Simulation summary

| formula | space group | case | lab value | theory | remark | result |
|---|---|---|---|---|---|---|
| SnGe2 | Pnnm | - | - | GAM | - | density of states within about 0.2 eV of the Fermi energy 0.542 states/eV per atom |
| Sr2Ru4Si2AsP | Amm2, No. 38 | [010] axis strained uniaxially by -2% | - | mBEEF | - | mean atomic volume 18.2 Å³ per atom |
| Ba2Bi2O2TeS2 | C2/m, No. 12 | - | - | LDA | - | electron effective mass 0.34 m_e |
| Ga2At3 | I41/amd | - | - | HSE06 | doubtful | formation enthalpy -0.47 eV atom⁻¹ |
| Zr4C2SSe | P-6m2, No. 187 | - | - | HSE06 | - | lowest zone-center optical phonon frequency (negative if imaginary) 103.3 1/cm |
| CsKLiP | R3m | - | - | PET-OMat-S (machine-learned potential) | without LO-TO splitting | highest Γ-point phonon frequency 300 1/cm |
| YInGe2O7 | C2, No. 5 | - | - | SevenNet-0+D3(BJ) (machine-learned potential) | - | formation enthalpy -2.22 eV atom⁻¹ |
| Er2BiTe | R-3m, No. 166 | - | - | PBEsol+SOC | - | magnetic moment 1.16 μ_B/atom |
| Ti2GeC | R3m | - | - | GGA-PBEsol | - | formation enthalpy -0.88 eV atom⁻¹ |
| Ba4SnGe3O12 | P1, No. 1 | - | - | GGA-PBEsol | - | electron effective mass 0.52 m_e |
| Nb2TiSiC4 | P3m1, No. 156 | - | - | PET-OMAD-S (machine-learned potential) | - | bulk elastic modulus 186 GPa |
| In2SeI4 | I4/mmm, No. 139 | - | - | GGA-PBEsol | - | electron effective mass 0.37 m_e |
| MnNi5 | Cmmm, No. 65 | +3.38% shear deformation between [100] and [010] | - | r2SCAN+rVV10 | - | density of states within about 0.2 eV of the Fermi energy 0.658 states/eV per atom; spin polarization ratio near the Fermi energy -55.07 %; highest spin moment of any atom 3.581 μ_B; strain energy per atom 5.875 meV per atom; τ 5.059 GPa |
| Ti5WAu2 | P-4m2 | - | - | LDA | - | mean atomic volume 15.5 Å³ per atom |
| PtPd2Au | P4/mmm, No. 123 | - | - | EAM (force field) | - | mean atomic volume 15.2 Å³ per atom |
| CaZnGa2 | R-3m, No. 166 | - | - | r2SCAN+D3(BJ)+SOC | - | formation enthalpy -0.37 eV atom⁻¹ |
| LiIrBiAsO6 | R3 | - | - | HSE06 | doubtful | harmonic mean of the directional hole effective masses 3.259 m_e |
| ZrPdSn | P6_3mc, No. 186 | - | ZrPdSn (F-43m): volume = 21.05 Å³/atom (diffraction) | LAK | - | mean atomic volume 21.2 Å³ per atom |
| TiTaW2Mo4 | R-3m, No. 166 | - | - | MS-PBEl | doubtful: it includes the strain energy of another functional's geometry | formation enthalpy -0.14 eV atom⁻¹ |
| Ca3Cd | Pm-3m, No. 221 | - | - | LDA | doubtful | Fermi-surface average of vF 2.752 10⁵ m/s |
| Li2MgZnAs2 | P-4m2, No. 115 | - | - | BLYP | - | second-order elastic constant C13 25.94 GPa; second-order elastic constant C33 98.29 GPa; second-order elastic constant C44 40.86 GPa; Poisson's ratio from the Hill-averaged bulk and shear moduli 0.192; longitudinal wave speed cL in a polycrystal 5.366 km/s; speed of sound (shear waves, polycrystal) 3.314 km/s |
| PbZnS2 | Pmn2_1, No. 31 | - | - | r²SCAN | - | mean atomic volume 25.3 Å³ per atom |
| V2SSeTe2 | R3m | on the lattice of Zr2SSeTe2 | - | HSE06 | - | calculated band gap 0.00 eV |
| KSnFI2 | P21/m | +3% biaxial strain in the (001) plane | - | r2SCAN+D3(BJ) | - | unit cell dimension a 8.509 Å; unit-cell parameter b 4.622 Å; unit-cell edge length c 8.897 Å; density ρ 4.369 g cm⁻³; nearest-neighbor distance averaged over all atoms 2.655 Å; min. I–1NN distance 3.174 Å |
| Fr3LuF6 | I4/m, No. 87 | - | - | GGA-PBEsol | - | formation enthalpy -3.23 eV atom⁻¹ |
| Mn5Si | Cmmm, No. 65 | P = 4 GPa | - | AM05 | - | density of states within about 0.2 eV of the Fermi energy 1.224 states/eV per atom; spin polarization ratio near the Fermi energy 43.06 %; highest spin moment of any atom 2.119 μ_B |
| ordered Si0.5Ge0.5 | Pmma, No. 51 | - | Si0.5Ge0.5 (alloy, amorphous): optical gap = 1.45 eV (film, hydrogenated a-Si,Ge:H, about 50 at.% Ge, glow discharge, Tauc plot) | HSE06 | - | calculated band gap 0.95 eV |
| MgLi2SnTe4 | I-4, No. 82 | P = 1 GPa | - | r²SCAN | - | lowest zone-center optical phonon frequency (negative if imaginary) 42.94 1/cm |
| LaPdAu2 | R3m, No. 160 | - | - | r²SCAN | - | density ρ 11.92 g cm⁻³; nearest-neighbor distance averaged over all atoms 2.819 Å; unit cell dimension a 4.667 Å; unit-cell edge length c 14.16 Å; average distance from the Au site to the atoms in its nearest-neighbour shell 2.947 Å |
| TiMoS3Se | Cm, No. 8 | cell parameters taken from TiZrS3Se | - | MN15-L | - | magnetic moment 0.33 μ_B/atom |
| Zn2HfO4 | Imma, No. 74 | - | - | GGA-PBEsol | - | calculated lowest direct band-gap energy E_dir 2.527 eV |
| MnPt | P4/mmm | - | band gap = 0 eV (metallic, no gap) | HSE06 | - | calculated band gap 0.00 eV |